First-principles data

MnAl₂Ge (space group Cmcm), spin-unpolarized | DFT-PBEsol | volume per atom: 14.3 Å³ per atom
Sc₂In₂GaN₅ (space group R3m) | PET-OMAD-S (machine-learned potential) | volume per atom: 11.4 Å³ per atom
C4H8N2Se4 (space group C2/m) | optPBE-vdW | volume per atom: 16.2 Å³ per atom
Mg₃Cd₂ZnSe₆ (space group P3m1) | DFT (LDA) | volume per atom: 25.2 Å³ per atom
bismuthinite (Bi2S3) (space group Pnma), at 2 GPa | rev-vdW-DF2 | volume per atom: 23.9 Å³ per atom; vs experiment: Bi2S3 (Pnma) at ambient pressure: volume 25.36 Å³/atom (diffraction)
SrZrO₃ (strontium zirconate) (space group R3̄c) | DFT-r2SCAN | volume per atom: 14.0 Å³ per atom; vs experiment: SrZrO3 (Pnma): volume 13.79 Å³/atom (diffraction)
Ta₃Zr₂Fe₂ (space group C2/m), under biaxial strain of +2.4% in the (001) plane | DFT-r2SCAN | volume per atom: 17.6 Å³ per atom
Sr₂Ag₂PSb (space group P6̄m2) | MACE-MPA-0 (machine-learned potential) | volume per atom: 26.2 Å³ per atom
Sr₂AgO₂I (space group R3̄m) | vdW-DF | volume per atom: 26.6 Å³ per atom
C₄H₁₀N₂S₄ (space group P2₁/c) | rVV10 | volume per atom: 12.4 Å³ per atom
Pd4CuIn5 (space group P3m1), +2% biaxial strain in the (0001) plane | DFT-PBEsol | volume per atom: 18.4 Å³ per atom
Y₄Si₅Ge₃ (space group C2) | DFT-HSE06 | volume per atom: 20.1 Å³ per atom
Nb₂PbC (space group P6₃/mmc) | DFT-PBEsol | volume per atom: 16.1 Å³ per atom
EuAu (space group Cmcm), under biaxial strain of +0.8% in the (001) plane | DFT-r2SCAN | volume per atom: 27.2 Å³ per atom
Ag2FeCuP2O8 (space group P-4) | DFT-r2SCAN | volume per atom: 13.4 Å³ per atom
FeCo₅Ga₄ (space group P4/mmm), under biaxial strain of +1.6% in the (100) plane | SevenNet-0 (machine-learned potential) | volume per atom: 12.0 Å³ per atom
PdRuF₆ (space group P3) | SevenNet-0 (machine-learned potential) | volume per atom: 14.3 Å³ per atom
thortveitite-type manganese pyroarsenate, ferromagnetic (001) sheets with alternating magnetization | DFT-r2SCAN | volume per atom: 12.7 Å³ per atom; vs experiment: Mn2As2O7 (C2/m): volume 12.57 Å³/atom (295 K, diffraction)
MnV₂S₂Se₂ (space group C2/m), parallel spin configuration | WC (remark: doubtful) | volume per atom: 16.7 Å³ per atom
MgY₂O₄ (space group Cmce) | vdW-DF2 | volume per atom: 13.2 Å³ per atom
ThCr2Si2-type NpFe₂Ge₂ | DFT (LDA) | volume per atom: 14.8 Å³ per atom
Sr₂Bi₂O₇ (space group C2/m) | DFT-r2SCAN | volume per atom: 19.5 Å³ per atom
Rb₄Ni₇Sn₂ (space group R3̄m) | DFT-PBE | volume per atom: 24.7 Å³ per atom
CsKLaBiSe₄ (space group P2/m) | mBEEF | volume per atom: 34.3 Å³ per atom